First-principles data

According to r2SCAN+D3(BJ), Te-site As (site 2 of 2) in ordered MoS$_{0.5}$SeTe$_{0.5}$ (P3m1) (1 of 6 replaced) has an a of 3.321 Å, a unit cell dimension c of 25.97 Å, a mean dopant–neighbour distance over the 3 closest atoms of 2.560 Å and a ΔV/V (per-atom volumes) of -1.104 %.

According to DFT-r2SCAN, a substitutional Cd impurity in hcp aluminum (1 of 48 replaced) has an a of 2.818 Å, a unit cell dimension c of 4.680 Å, a mean dopant–neighbour distance over the 12 closest atoms of 2.883 Å and a ΔV/V (per-atom volumes) of 0.927 %.

At the DFT-r2SCAN level, ordered W$_{0.75}$Mo$_{0.25}$Ge$_{0.25}$Si$_{1.75}$ (Pm) shows an a of 4.541 Å, a b-axis lattice constant of 4.563 Å and a unit cell dimension c of 7.893 Å.

Measurements on BaFI (P4/nmm) find a = 4.654, c = 7.962 Å (PbFCl type, single crystal, X-ray diffraction). At the DFT-PBE level, matlockite-type BaFI shows an a of 4.637 Å.

At the DFT-PBEsol level, CuIn$_4$ (Ccce) shows an a of 6.125 Å, a b-axis lattice constant of 11.89 Å, a unit cell dimension c of 6.154 Å, a D$_{calc}$ of 7.747 g/cm³, an average distance from each atom to its closest neighbor of 2.711 Å and a minimum interatomic distance of 2.711 Å.

At the DFT-PBEsol level, ordered Ge$_{0.375}$Si$_{0.625}$ (Cm) shows an a of 12.96 Å, a b-axis lattice constant of 3.911 Å and a unit cell dimension c of 6.762 Å.

According to PBE+D3(BJ), Se-site Sb (site 2 of 3) in ordered In$_{0.25}$Ga$_{0.75}$Te$_{0.25}$Se$_{0.75}$ (P3m1) (1 of 12 replaced) has an a of 3.916 Å, a unit cell dimension c of 16.53 Å, a mean dopant–neighbour distance over the 3 closest atoms of 2.820 Å and a ΔV/V (per-atom volumes) of 0.687 %.

According to DFT-PBEsol, a 2D slab of zirconium trisulfide has an a of 3.602 Å, a b-axis lattice constant of 5.079 Å, an average distance from each atom to its closest neighbor of 2.336 Å, a thickness excluding van der Waals radii of 5.860 Å and an average distance from Zr to its 8 nearest neighbors of 2.619 Å.

According to DFT-PBEsol, Al$_3$P$_2$Sb (I-4m2) has an a of 4.030 Å, a unit cell dimension c of 17.07 Å, a D$_{calc}$ of 3.169 g/cm³, an average distance from each atom to its closest neighbor of 2.436 Å and an average distance from P to its 4 nearest neighbors of 2.403 Å.

At the DFT-PBE level, As-site Ga in SrPtAs (P6$_3$/mmc) (1 of 8 replaced) shows an a of 4.309 Å, a unit cell dimension c of 9.038 Å, a mean dopant–neighbour distance over the 3 closest atoms of 2.474 Å and a ΔV/V (per-atom volumes) of 0.089 %.

At the DFT-PBEsol level, MnFeNi (I4mm) (remark: doubtful) shows an a of 2.427 Å, a unit cell dimension c of 10.60 Å, a D$_{calc}$ of 9.016 g/cm³, an average distance from each atom to its closest neighbor of 2.427 Å and a minimum interatomic distance of 2.427 Å.

At the DFT-PBE level, P substituting for O (3-fold site) in SrCuO2 (Cmcm) (12.5% P) shows an a of 3.716 Å, a b-axis lattice constant of 16.66 Å, a unit cell dimension c of 3.993 Å, a mean dopant–neighbour distance over the 3 closest atoms of 2.209 Å and a ΔV/V (per-atom volumes) of 3.344 %.

At the DFT-PBE level, TiTaAlC (P-3m1) shows an a of 3.080 Å, a unit cell dimension c of 13.86 Å, a D$_{calc}$ of 7.810 g/cm³, an average distance from each atom to its closest neighbor of 2.330 Å and a minimum interatomic distance of 2.114 Å.

At the DFT-PBEsol level, In-site Mg in Sc$_2$InN$_3$ (P-3m1) (1 of 6 replaced) shows an a of 3.210 Å, a unit cell dimension c of 15.52 Å, a mean dopant–neighbour distance over the 6 closest atoms of 2.282 Å and a ΔV/V (per-atom volumes) of -0.948 %.

According to rev-vdW-DF2, PtPdTe$_4$ (P2$_1$/c) has an a of 6.671 Å, a b-axis lattice constant of 6.657 Å and a unit cell dimension c of 6.641 Å.

At the DFT-PBEsol level, LiCrS$_2$ (C2/m) shows an a of 5.819 Å, a b-axis lattice constant of 3.444 Å and a unit cell dimension c of 5.954 Å.

At the DFT-PBEsol level, Mo3CP2 (R32) shows an a of 5.402 Å and a unit cell dimension c of 9.139 Å.

Experimentally, LiOsO3 (R3c) has a = 5.046, c = 13.239 Å (10 K, neutron powder diffraction). At the DFT-PBEsol level, LiNbO3-type lithium osmate shows an a of 5.045 Å, a unit cell dimension c of 13.25 Å, a D$_{calc}$ of 8.362 g/cm³, an average distance from each atom to its closest neighbor of 1.927 Å and a minimum interatomic distance of 1.925 Å.

According to DFT-PBEsol, diiron silicide (I4/mmm) has an a of 2.661 Å and a unit cell dimension c of 8.798 Å.

According to DFT-r2SCAN, Si-site Cr in sillimanite (Al$_2$SiO$_5$) (1 of 4 replaced) has an a of 7.711 Å, a b-axis lattice constant of 5.813 Å, a unit cell dimension c of 7.533 Å, a mean dopant–neighbour distance over the 4 closest atoms of 1.764 Å and a ΔV/V (per-atom volumes) of 1.796 %.

According to DFT-PBEsol, Ag substituting for Co in FeCoPtNi (Pmmm) (1 in 8) has an a of 3.624 Å, a b-axis lattice constant of 3.615 Å, a unit cell dimension c of 3.706 Å, a mean dopant–neighbour distance over the 12 closest atoms of 2.652 Å and a ΔV/V (per-atom volumes) of 1.672 %.

At the DFT-PBEsol level, Al-site Ge (next to 6 Al and 6 Ti) in Ti$_2$RuAl$_3$ (I-4m2) (16.7% Ge-doped) shows an a of 4.009 Å, a unit cell dimension c of 22.76 Å, a mean dopant–neighbour distance over the 12 closest atoms of 2.863 Å and a ΔV/V (per-atom volumes) of -0.393 %.

According to DFT-PBE, a 2D slab of nickel gallium sulfide has an a of 3.663 Å and a thickness excluding van der Waals radii of 8.936 Å.

According to DFT-PBE, Ti-site Ga in Sc$_3$TiN$_4$ (Pm-3m) (1 of 4 replaced) has an a of 4.445 Å, a mean dopant–neighbour distance over the 6 closest atoms of 2.260 Å and a ΔV/V (per-atom volumes) of 0.560 %.

According to rev-vdW-DF2, Te-site As (site 2 of 3) in ordered W$_{0.5}$Mo$_{0.5}$Se$_{0.5}$Te$_{1.5}$ (P3m1) (1 of 12 replaced) has an a of 3.473 Å, a unit cell dimension c of 13.51 Å, a mean dopant–neighbour distance over the 3 closest atoms of 2.580 Å and a ΔV/V (per-atom volumes) of -2.343 %.

As measured, CsLuS2 (R-3m) has a = 3.98, c = 23.91 Å. According to DFT-r2SCAN, CsLuS$_2$ (R-3m) has an a of 4.004 Å, a unit cell dimension c of 24.12 Å, a D$_{calc}$ of 5.532 g/cm³, an average distance from each atom to its closest neighbor of 2.908 Å and a minimum interatomic distance of 2.722 Å.

According to rev-vdW-DF2, GeBiSbS4 (R3m) has an a of 3.913 Å and a unit cell dimension c of 37.69 Å.

At the r2SCAN+D3(BJ) level, P substituting for S (site 2 of 4) in W3MoS8 (Pmm2) (6.25% P) shows an a of 3.183 Å, a b-axis lattice constant of 12.18 Å, a unit cell dimension c of 5.510 Å, a mean dopant–neighbour distance over the 3 closest atoms of 2.407 Å and a ΔV/V (per-atom volumes) of -0.744 %.

At the DFT-PBEsol level, Al-site Pb in ordered In$_{0.5}$Al$_{0.5}$Sb (R3m) (1 of 7 replaced) shows an a of 4.529 Å, a unit cell dimension c of 22.11 Å, a mean dopant–neighbour distance over the 4 closest atoms of 2.964 Å and a ΔV/V (per-atom volumes) of 2.861 %.

According to rVV10, ordered Sn$_{0.5}$Ge$_{0.5}$O$_2$ (P-3m1) has an a of 3.105 Å and a unit cell dimension c of 9.053 Å.

According to PBE+D3(BJ), ordered WS$_{1.5}$Te$_{0.5}$ (P3m1) has an a of 3.234 Å and a unit cell dimension c of 12.53 Å.

According to DFT-r2SCAN, Pb-site Sb in ordered Sn$_{0.5}$Si$_{1.5}$Ge$_3$Pb (P31m) (1 of 6 replaced) has an a of 7.200 Å, a unit cell dimension c of 6.890 Å, a mean dopant–neighbour distance over the 4 closest atoms of 2.633 Å and a ΔV/V (per-atom volumes) of 0.060 %.